Calculated properties

When the ordered Ga$_{0.5}$Al$_{0.5}$N (100) surface (Pmn2$_{1}$, orthorhombic) (6.3 Å slab) is calculated with HSE06@PBE, the ionization potential (IP) is 6.77 eV.
When ScGaAlInO$_{6}$ (R3, rhombohedral) is calculated with DFT (r2SCAN), the calculated widest band gap in the vicinity of the Fermi level is 3.902 eV and the calculated energy of the lowest unoccupied state relative to the highest occupied state is 3.902 eV.
When Sn incorporated on the Al sublattice in GaAlB$_{3}$N$_{5}$ (R3m, rhombohedral) (on 1 of 4 sublattice sites) is calculated with DFT (PBEsol), the lattice parameter along the a axis is 2.813 Å, the cell parameter along the c axis is 35.20 Å, the ⟨d$_{NN}$⟩ (dopant site, 4-fold coordination) is 2.008 Å and the atomic volume change ΔΩ/Ω$_{0}$ is 2.770 %.
When Mg$_{6}$ZnCdS$_{8}$ (P-1, triclinic) is calculated with DFT (PBEsol) (remark: doubtful: it relaxed to a cell whose proportions differ from the given one's by over 8%), the hole effective mass (harmonic mean over directions) is 0.678 m_0 and the mixing energy relative to Mg$_{3}$ZnS$_{4}$ and Mg$_{3}$CdS$_{4}$ in the C2/m structure is 3.727 meV/atom.
We ran DFT (r2SCAN) on Ge incorporated on the Al sublattice (site 6 of 6) in TaNb$_{2}$MoAl$_{12}$ (Pmmm, orthorhombic) (4.17% Ge-doped) and found that its lattice parameter along the a axis is 3.838 Å, its b lattice parameter is 7.615 Å, its cell parameter along the c axis is 8.467 Å, its ⟨d$_{NN}$⟩ (dopant site, 12-fold coordination) is 2.826 Å and its atomic volume change ΔΩ/Ω$_{0}$ is -0.031 %.
We ran DFT (LDA) on Sr$_{2}$TiSnO$_{6}$ (I4/m, tetragonal) (remark: doubtful: it includes the strain energy of another functional's geometry) and found that its ΔH$_{f}$ is -3.11 eV atom⁻¹.
We ran revPBE+D3(BJ) on the Li$_{2}$AgSb (100) surface (Cmcm, orthorhombic) (12.1 Å slab) (remark: doubtful: it includes the strain energy of another functional's geometry) and found that its specific surface energy is 0.84 J/m^2.
When Co incorporated on the Fe sublattice in FeNbSe$_{4}$ (P-6m2, hexagonal) (on 1 of 4 sublattice sites) is calculated with DFT (LDA) (remark: doubtful: it includes the strain energy of another functional's geometry), the substitutional energy is 0.27 eV.
We ran DFT (PBE) on BaSrHfZrO6 (I-4) and found that its average electronic part of the relative permittivity is 4.628, its mean long-wavelength refractive index is 2.151 and its birefringence n$_{∥}$ − n$_{⊥}$ relative to the optic axis is 0.022.
We ran PET-OMAD-S (machine-learned potential) on Ti$_{6}$BGaSi (P-6, hexagonal) and found that its ΔH$_{f}$ is -0.58 eV atom⁻¹.
When a free-standing 2D crystal of BiSbSeTe$_{2}$ (R3m, rhombohedral) (N = 2 layers) is calculated with HSE06@PBE, the calculated min. direct gap is 0.734 eV.
When a film, in (111) orientation, of AuIn$_{2}$ (thickness ≈ 11 Å) is calculated with DFT (PBE), the work function is 3.99 eV.
When WMoS4 (Pmma) is calculated with rev-vdW-DF2, the V/N is 18.1 Å3/atom.
We ran DFT (PBE) on MgZnH3F (Cm) and found that its mean nearest-neighbour (NN) distance of fluorine for a coordination number of 3 is 2.069 Å and its mean nearest-neighbour (NN) distance of hydrogen for a coordination number of 3 is 1.920 Å.
When the Cr$_{2}$AlAs (100) surface (P2$_{1}$, monoclinic) (4.7 Å slab) is calculated with DFT (PBEsol), the magnetization M is 0.00 μB/atom.
We ran hybrid DFT (HSE06) on the α-quartz SiO$_{2}$ (0001) surface (7.3 Å slab) and found that its calculated min. direct gap is 5.389 eV. Experiment gives bulk SiO2 (P42/mnm) an optical gap of 8.75 eV (single crystal, 290 K, optical absorption threshold).